{"formula": "HfSi2CGe2", "sg": "P3m1", "xc": "DFT-PBEsol", "remark": "doubtful: the cells may differ in a second way, such as a distortion that only some of them made, so their differences needn't come from the stated change", "cell volume per atom [A^3/atom]": 16.2}
{"formula": "tetragonal lanthanum iridium silicide (LaIrSi3)", "sg": "I4mm, no. 107", "case": "-0.75% biaxial strain in the (110) plane", "xc": "vdW-DF-cx", "D(E) averaged from about 0.2 eV below to about 0.2 eV above EF [states/eV per atom]": 0.326, "strain energy [meV/atom]": 1.508, "half-trace of the in-plane stress tensor (compression negative) [GPa]": -1.794}
{"formula": "rhombohedral scandium bismuth aluminum oxide (ScBi2AlO6)", "sg": "R3, no. 146", "xc": "HSE03", "calculated bandgap [eV]": 2.55}
{"formula": "cubic Mg-Gd-Ir compound MgGdIr4", "sg": "F-43m, no. 216", "case": "on the lattice of MgGdNi4", "xc": "DFT-PBEsol", "D(E) averaged from about 0.2 eV below to about 0.2 eV above EF [states/eV per atom]": 0.832, "spin polarisation in the vicinity of the Fermi level [%]": 4.60, "largest atomic spin magnetic moment [Bohr magnetons]": 6.751}
{"formula": "tetragonal rubidium copper vanadium nitride (RbCuVN2)", "sg": "P-4m2, no. 115", "xc": "DFT (LDA)", "magnetic moment per atom [Bohr magnetons per atom]": 0.00}
{"formula": "wurtzite CdSe", "xc": "SCAN", "cell volume per atom [A^3/atom]": 28.8, "lab value": "volume = 28.05 Å³/atom (diffraction)"}
{"formula": "orthorhombic Ru-Co compound Ru3Co", "sg": "Pmm2, no. 25", "case": "on the lattice of Ru3Ir", "xc": "DFT-PBEsol", "magnetic moment per atom [Bohr magnetons per atom]": 0.16}
{"formula": "trigonal indium aluminum phosphide (InAl2P3)", "sg": "P3m1, no. 156", "case": "at 8 GPa", "xc": "DFT-PBE", "ΔV/V0 [%]": -8.556}
{"formula": "hexagonal-diamond Ge", "sg": "P6_3/mmc, no. 194", "xc": "DFT-PBE", "density [g/cm³]": 5.036, "⟨dNN⟩ [Å]": 2.493, "a-axis lattice constant [Å]": 4.065, "cell length c [Å]": 6.694, "mean distance between the germanium site and the 4 closest atoms [Å]": 2.496, "lab value": "Ge (P63/mmc): a = 3.986, c = 6.577 Å (nanostructure, synchrotron X-ray diffraction); Ge (cubic, Fd-3m): density = 5.323 g/cm³ (298 K)"}
{"formula": "Ta3Al5", "sg": "Pmmm", "xc": "PET-OMAD-S (machine-learned potential)", "remark": "without LO-TO splitting", "top zone-centre optical mode [cm^-1]": 357}
{"formula": "tetragonal NaNi2SbO4", "sg": "P4/nmm, no. 129", "xc": "PBE+U", "a-axis lattice constant [Å]": 7.226, "cell length c [Å]": 4.668}
{"formula": "ZrTi3O8", "sg": "Immm", "case": "-1% biaxial strain in the (001) plane", "xc": "PET-OMat-S (machine-learned potential)", "strain energy [meV/atom]": 4.126, "half-trace of the in-plane stress tensor (compression negative) [GPa]": -5.988}
{"formula": "t-LaNbO4", "case": "at 3 GPa", "xc": "PET-MAD-S 1.6 (machine-learned potential)", "remark": "without LO-TO splitting", "top zone-centre optical mode [cm^-1]": 766, "lab value": "LaNbO4 (monoclinic fergusonite, C2/c) at ambient pressure: highest zone-centre phonon = 803.4 cm⁻¹ (powder, 300 K, Raman spectroscopy)"}
{"formula": "tetragonal ordered AlP0.6As0.4", "sg": "I-4m2, no. 119", "xc": "DFT (LDA)", "remark": "without LO-TO splitting", "top zone-centre optical mode [cm^-1]": 468}
{"formula": "WPtSi", "sg": "Pnma", "xc": "PET-OMAD-S (machine-learned potential)", "remark": "without LO-TO splitting", "top zone-centre optical mode [cm^-1]": 421}
{"formula": "YNbO4", "sg": "P21", "case": "-1% biaxial strain in the (001) plane", "xc": "HSE06@PBE", "calculated Eg^dir [eV]": 4.938, "lab value": "unstrained YNbO4 (C2/c): band gap = 4.1 eV (powder, absorption edge and luminescence excitation)"}
{"formula": "rhombohedral vanadium tantalum niobium nitride (VTaNb2N4)", "sg": "R-3m, no. 166", "xc": "MACE-MPA-0 (machine-learned potential)", "remark": "without LO-TO splitting", "top zone-centre optical mode [cm^-1]": 513}
{"formula": "gamma-TiAl", "xc": "DFT-PBE", "D(E) averaged from about 0.2 eV below to about 0.2 eV above EF [states/eV per atom]": 0.910, "mean Fermi speed [10⁵ m/s]": 3.691, "total energy with respect to the CuPt structure type [meV/atom]": -217.1}
{"formula": "monoclinic Ga4B2N3As3", "sg": "Cm, no. 8", "case": "on the lattice of Ga4B2N3Sb3", "xc": "MS2", "calculated bandgap [eV]": 0.00}
{"formula": "SrCu2SnSe4", "sg": "Ama2", "xc": "PET-OMAD-S (machine-learned potential)", "cell volume per atom [A^3/atom]": 24.1}
{"formula": "rhombohedral ordered Sn0.125Si0.875C", "sg": "R3m, no. 160", "xc": "DFT-PBE", "calculated bandgap [eV]": 0.62}
{"formula": "monoclinic silver vanadium tungsten oxide (AgVW2O8)", "sg": "C2/c, no. 15", "xc": "PBE+U", "calculated gap between occupied and unoccupied bands at the sampled k-points (may overestimate the band gap, reported as 0 below 0.1 eV) [eV]": 1.52}
{"formula": "PbGe5C6", "sg": "P3m1", "xc": "GFN1-xTB (tight binding)", "min. optical phonon freq. at Γ (imag. as negative) [cm^-1]": 51.55}
{"formula": "Ir2Cu", "sg": "I4/mcm", "xc": "PET-OMat-S (machine-learned potential)", "cell volume per atom [A^3/atom]": 13.9}